Computed values

ordered Al₀.₂₅In₀.₇₅Sb (P4̄3m); r2SCAN; V/N: 33.6 Å³/atom
cubic spinel germanium nitride; MACE-MPA-0+D3(BJ) (machine-learned potential); V/N: 10.1 Å³/atom
D023 zirconium trialuminide, pressure: 8 GPa; TPSS; V/N: 16.1 Å³/atom; vs experiment: ZrAl3 (I4/mmm) at ambient pressure: volume 17.26 Å³/atom (diffraction)
ordered CoGe₀.₂₅Si₀.₇₅ (P2₁), uniaxial strain ε = +2.4% along [010]; r2SCAN; V/N: 11.8 Å³/atom